With DFT (r2SCAN), we obtain for RhLa2 in R-3m a volume of 32.2 Å³ per atom. With DFT (r2SCAN), we obtain for η-Cu3Ti3O a volume of 12.4 Å³ per atom. As measured, it has a volume of 12.68 Å³/atom (diffraction).